DFT results

With Eliashberg theory (on r2SCAN's linear response, with PBEsol's spin-orbit correction), we obtain for Ge3Te4 (R-3m) a coherence length without defects in r2SCAN, with any correction for spin-orbit coupling of 59 nm, a product of λ and the phonons' mean square energy in r2SCAN, with any correction for spin-orbit coupling of 99 meV² and a logarithmic mean energy of the phonons that couple of 7.6 meV.
Calculations on LiGeSbSe3 (P1) (gap: G0W0, wavelength: 1550, height: 310) with MPB, on r2SCAN+rVV10 with the gap of G₀W₀@r2SCAN yield a least pitch of two waveguides at 1550 nm of 660 nm.
Calculations on CaPb2UO6 (calcium lead uranium oxide) (P21/c) with r²SCAN yield a shear modulus of 36 GPa and a Young's modulus of 88 GPa.
Calculations on Rh2Sn3S3 (rhodium tin sulfide) (R-3) with HSE yield a calculated least direct gap of 1.08 eV.
Calculations on pyrite-type CdSe2 with HSEsol yield a volume of 23.9 Å³ per atom.
With Boltzmann equation in the hybrid HSE06, we obtain for Mn3Ga2O8 (manganese gallium oxide) (C2/m) (remark: without scattering by spins) a ratio of the lattice thermal conductivity in HSE06 at 300 K in the best direction to that in the worst of 2.34, a lattice thermal conductivity in HSE06 at 300 K in the worst direction of 6.24 W/(m K) and a mean lattice thermal conductivity at 300 K by the Boltzmann equation in HSE06 of 10.51 W/(m K).
With r2SCAN+rVV10, we obtain for Bi3InTe4 (Pm) a density of 7.67 g/cm³, an energy above competing phases of 29 meV/atom, a cohesive energy of 2.79 eV/atom and a states at Fermi level of 0.15 per eV per atom.
Calculations on D03 TaW3 with r²SCAN yield a volume of 16.3 Å³ per atom.
When CuFO3P (P-1) is measured, the volume is 13.04 Å³/atom (120 K, diffraction). Calculations on CuFO3P (P-1) with r2SCAN+U yield a volume of 13.3 Å³ per atom.
With r²SCAN, we obtain for PbAuO2 (P-1) a shear modulus of 17 GPa and a Young's modulus of 47 GPa.
With Boltzmann equation in r2SCAN+rVV10, we obtain for CsAgZrTe3 (cesium silver zirconium telluride) (Cmc21) (temperature: 300) a mean lattice thermal conductivity at 300 K by the Boltzmann equation in r2SCAN of 0.82 W/(m K), a lattice thermal conductivity in its worst direction at 300 K by the Boltzmann equation in r2SCAN of 0.43 W/(m K), a ratio of the best direction's lattice thermal conductivity to the worst's at 300 K by the Boltzmann equation in r2SCAN of 2.98, a mean width of the phonons, as a share of their frequency, in r2SCAN with dispersion forces at 300 K of 3.5 % and a share of the lattice thermal conductivity that is tunnelling between modes in r2SCAN with dispersion forces at 300 K of 12.82 %.
Calculations on the Zr-Rh-Au compound ZrRh2Au (P4/mmm) with GGA-PBEsol yield a calculated band gap of 0.00 eV.
Calculations on Ca2O6SbTm (R-3) with HSE (remark: 4f levels left out) yield a calculated least direct gap of 6.11 eV.
With Boltzmann equation in the hybrid HSE06, we obtain for Gd3CuO6 (gadolinium copper oxide) (P-1) (temperature: 300) a mean width of the phonons, as a share of their frequency, at 300 K by the Boltzmann equation in HSE06 of 2.63 % and a share of the lattice thermal conductivity that is tunnelling between modes at 300 K by the Boltzmann equation in HSE06 of 12.49 %.
Calculations on NbMoS4 (niobium molybdenum sulfide) (Pm) with optB86b-vdW yield a formation energy of -1.04 eV per atom.
Calculations on SrMn4O8 (strontium manganese oxide) (C2/m) with r²SCAN yield a largest atomic moment of 3.23 μB, a magnetisation of 0.00 T and a lead of parallel spins over the best other order of -16 meV per magnetic atom.
Calculations on the Tm-Ru-Zn compound Tm2RuZn3 (R-3m) with isotropic Eliashberg theory in r2SCAN yield a superconducting temperature by isotropic Eliashberg theory of 0.3 K.
With GGA-PBEsol, we obtain for L10 FePd (P4/mmm) a mean spin polarisation of a current that phonons alone scatter of 88 %, a largest spin polarisation along any direction of a current that phonons alone scatter of 90 %, a size of the mean spin polarisation of a current that phonons alone scatter of 88 % and a phonon-limited resistivity at 300 K along the best direction of 2.28 μΩ cm.
Calculations on CaSc2O4 (Pmmn) with r²SCAN yield a bulk modulus of 121 GPa.
Calculations on wurtzite CdS (P63mc) with derived from AMSET without the carriers' screening of phonons (r2SCAN's bands fitted to HSE06's, with spin-orbit coupling), and from the phonons' Boltzmann equation (r2SCAN) yield a peak figure of merit with holes at 600 K for the lattice scaled from 300 K of 0.122.
Calculations on the (001) face of Ca-Hf-Ir compound CaHf2Ir3 (P4/mmm) with r²SCAN yield a work function of 1.90 eV.
With r2SCAN+DMFT at 600 K with a fixed double counting, we obtain for Ho2Fe17C3 (holmium iron carbide) (R-3m) a resistivity's change with a tenth of the assumed scattering rate of 6 %, a paramagnet's power factor at 600 K by DMFT of 0.0 μW/(cm K²) and a paramagnet's electronic thermal conductivity at 600 K by DMFT of 13.1 W/(m K).
With isotropic Eliashberg theory in r2SCAN, we obtain for Sc2TiN3 (scandium titanium nitride) (Immm) a superconducting temperature by isotropic Eliashberg theory of 0.7 K.
Calculations on the Ca-Ag-Zn compound Ca3AgZn (P21/m) with revTPSS yield a formation energy of -0.16 eV per atom.
With r²SCAN, we obtain for Lu4Se3Si (100) (I4/mmm) a surface energy of 0.68 J/m².
With HSE06+D3, we obtain for NaAlS2 (sodium aluminum sulfide) (I-42d) a net magnetic moment of 0.00 μB per atom.
With r²SCAN, we obtain for O5S2Ti2Y2 (001) (I4/mmm) a surface energy of 0.33 J/m².
With HSE, we obtain for O2P2S6Sr3 (P-3m1) a calculated band gap of 2.87 eV.
Calculations on Ag2NiMnO4 (silver nickel manganese oxide) (P2/m) with r2SCAN+U yield a shear modulus of 44 GPa and a Young's modulus of 121 GPa.
Calculations on K2Cu3GaSe4 (potassium copper gallium selenide) (C222) with r2SCAN+rVV10 yield a net magnetic moment of 0.00 μB per atom.
With r²SCAN, we obtain for Se2TeZn3 (Cc) a lattice thermal conductivity in its best direction at 300 K by the Boltzmann equation in r2SCAN of 11.44 W/(m K).
Calculations on GeNbO4 (I41/amd) with HSE yield a calculated least direct gap of 2.21 eV.